Calculations on KLa2AsSe2 (P-3m1) with DFT-HSE06 yield a computed least direct gap of 1.97 eV and a computed band gap with spin-orbit coupling of 1.41 eV.
With DFT-HSE06, we obtain for GdAgCd10O8S4 (P1) a computed least direct gap of 1.46 eV.
With DFT-HSE06, we obtain for Pb5O8 (R-3m) a computed least direct gap of 3.07 eV, a computed band gap with spin-orbit coupling of 2.70 eV, a density of 7.49 g/cm³ and an energy above competing phases of 56 meV/atom. Experiment gives Pb5O8 (phase not stated) a density of 9.514 g/cm³ (tetragonal).
With DFT-HSE06, we obtain for trigonal YOF a computed least direct gap of 6.64 eV and a computed band gap with spin-orbit coupling of 6.64 eV. Experiment gives it a band gap of 7.2 eV (powder).
Calculations on Si12AsN15 (P3) with DFT-HSE06 yield a computed least direct gap of 4.91 eV, a computed band gap with spin-orbit coupling of 4.89 eV, a density of 3.42 g/cm³ and an energy above competing phases of 97 meV/atom.
Calculations on In2SeS2 (Cc) with DFT-HSE06 yield a computed least direct gap of 1.48 eV.
With DFT-HSE06, we obtain for GdCu18In9Ga8O36 (P3m1) a computed least direct gap of 1.96 eV.
Calculations on LiBa2IO6 (Fm-3m) with DFT-HSE06 yield a computed least direct gap of 4.21 eV and a computed band gap with spin-orbit coupling of 4.21 eV.
Calculations on RuAl2 (P6222) with DFT-HSE06 yield a computed least direct gap of 1.37 eV and a computed band gap with spin-orbit coupling of 0.62 eV. Measurements on RuAl2 (Fddd) find a band gap of 0.3 eV (polycrystal, 95% dense, Arrhenius fit of resistivity above 500 K).
Calculations on Na3La(O2)3 (P1) with DFT-HSE06 yield a computed least direct gap of 5.10 eV.
With DFT-HSE06, we obtain for Zr3Sn7O20 (P2/m) a computed least direct gap of 3.31 eV, a computed band gap with spin-orbit coupling of 3.32 eV, a density of 6.43 g/cm³ and an energy above competing phases of 21 meV/atom.
With DFT-HSE06, we obtain for Mg3Nb2O8 (Cmce) a computed least direct gap of 6.18 eV and a computed band gap with spin-orbit coupling of 6.11 eV.
Calculations on AlNbO3 (Cm) with DFT-HSE06 yield a computed least direct gap of 2.38 eV and a computed band gap with spin-orbit coupling of 2.30 eV.
Calculations on Cd2Si2As3P (C2) with B3LYP yield a computed least direct gap of 1.62 eV, a density of 4.59 g/cm³ and an energy above competing phases of 4 meV/atom.
Calculations on tetragonal zircon BiVO4 (I41/amd) with DFT-HSE06 yield a computed least direct gap of 3.74 eV.
Calculations on ScSbO3 (Pnma) with HSE06+D3 yield a computed least direct gap of 3.33 eV, a computed band gap with spin-orbit coupling of 2.89 eV, a density of 5.46 g/cm³ and an energy above competing phases of 132 meV/atom.